{"formula": "orthorhombic Sn4Ge3Si3", "sg": "Imm2", "xc": "r²SCAN+rVV10", "remark": "doubtful: it includes the strain energy of another functional's geometry", "formation energy per atom [eV/atom]": 0.11}
{"formula": "AlN", "sg": "Fm-3m", "case": "+2.4% biaxial strain in the (001) plane, other dimensions held", "xc": "r²SCANh", "calculated minimum vertical band gap [eV]": 6.586, "experiment": "AlN (F-43m): smallest direct gap 5.93 eV (film, spectroscopic ellipsometry)"}
{"formula": "tetragonal PbTaTi2", "sg": "P4/mmm", "xc": "hybrid DFT (HSE06)", "N(E) within ~0.2 eV of EF [states/eV per atom]": 0.423, "mean magnitude of the group velocity on the Fermi surface [10⁵ m/s]": 5.579}
{"formula": "tetragonal MgLiRbS2", "sg": "I-4m2", "xc": "DFT (r2SCAN)", "ρ [g/cm³]": 2.582, "average nearest-neighbor distance ⟨dNN⟩ [Å]": 2.678, "lattice parameter a [Å]": 4.128, "lattice parameter c [Å]": 13.65, "average Rb-site bond length (20 nearest neighbors) [Å]": 3.858}
{"formula": "hexagonal SnCoO2", "sg": "P63/mmc", "case": "keeping the CrSnO2 lattice", "xc": "DFT-PBEsol", "remark": "without LO-TO splitting", "highest phonon wavenumber at q = 0 (without LO–TO splitting) [cm^-1]": 509}
{"formula": "rhombohedral GaIn3Mg2O8", "sg": "R-3m", "case": "(11-20)-plane biaxial strain: -3.6%", "xc": "MACE-MPA-0 (machine-learned potential)", "atomic volume [A^3/atom]": 12.1}
{"formula": "CuSnTe2", "sg": "R-3m", "xc": "DFT-PBEsol", "N(E) within ~0.2 eV of EF [states/eV per atom]": 0.372, "mean magnitude of the group velocity on the Fermi surface [10⁵ m/s]": 7.925, "Voigt–Reuss–Hill shear modulus [GPa]": 26.73, "Young's modulus (Voigt–Reuss–Hill average) [GPa]": 70.64, "elastic constant C11 [GPa]": 95.08, "elastic constant C12 [GPa]": 47.40}
{"formula": "orthorhombic TiGeSi2O8", "sg": "Immm", "case": "(001)-plane biaxial strain: +1.6%", "xc": "DFT (r2SCAN)", "atomic volume [A^3/atom]": 9.1}
{"formula": "monoclinic BiYNa2Te4", "sg": "P2/m", "case": "(100)-plane biaxial strain: -2%", "xc": "GW (G0W0 from r²SCAN)", "calculated minimum vertical band gap [eV]": 2.353}
{"formula": "hexagonal AlRbPH", "sg": "P63mc", "xc": "DFT (LDA)", "atomic volume [A^3/atom]": 20.6}
{"formula": "tetragonal VHfTa2N4", "sg": "P4mm", "xc": "r²SCAN+rVV10", "atomic volume [A^3/atom]": 10.4}
{"formula": "monoclinic PtPdSr2Sb2", "sg": "Pc", "xc": "DFT (r2SCAN)", "average Sb-site bond length (3 nearest neighbors) [Å]": 2.625}
{"formula": "rhombohedral Al6InSb7", "sg": "R3m", "xc": "HSE03", "calculated minimum vertical band gap [eV]": 1.352}
{"formula": "tetragonal Ti4Y4SiGe3", "sg": "I4mm", "xc": "vdW-DF3-opt1", "atomic volume [A^3/atom]": 20.2}
{"formula": "tetragonal Na2KAsS4", "sg": "I-42m", "xc": "DFT-PBEsol", "electron effective mass [m_e]": 0.72}
{"formula": "tetragonal Mo5Nb2W", "sg": "I4/mmm", "xc": "DFT-PBEsol", "atomic volume [A^3/atom]": 15.8}
{"formula": "rock salt PbSe", "xc": "HSEsol", "calculated bandgap energy [eV]": 0.55, "experiment": "band gap 0.26 eV (halite, 298 K)"}
{"formula": "tetragonal Ag4O3", "sg": "I41/amd", "xc": "N12", "atomic volume [A^3/atom]": 16.1}
{"formula": "orthorhombic tridymite (SiO2)", "sg": "C2221", "xc": "DFT (r2SCAN)", "min. optical phonon freq. at Γ (imag. as negative) [cm^-1]": 51.47}
{"formula": "zinc blende MgTe", "case": "+2.25% shear, axes [001] and [110]", "xc": "DFT-PBEsol", "calculated minimum vertical band gap [eV]": 2.276, "experiment": "unstrained MgTe (F-43m): band gap 3.6 eV"}
{"formula": "rhombohedral BTe", "sg": "R3m", "xc": "vdW-DF-cx", "atomic volume [A^3/atom]": 20.8}
{"formula": "L12 Pd3Fe", "case": "P = 10 GPa", "xc": "DFT-PBEsol", "remark": "without LO-TO splitting", "highest phonon wavenumber at q = 0 (without LO–TO splitting) [cm^-1]": 250}
{"formula": "cubic MoGe", "sg": "Pm-3m", "xc": "DFT (r2SCAN)", "remark": "doubtful", "mean magnitude of the group velocity on the Fermi surface [10⁵ m/s]": 4.115}
{"formula": "monoclinic CuF3", "sg": "C2/m", "case": "(001)-plane biaxial strain: -1.6%", "xc": "mTASK", "largest local magnetic moment (spin contribution) [Bohr magnetons]": 1.117}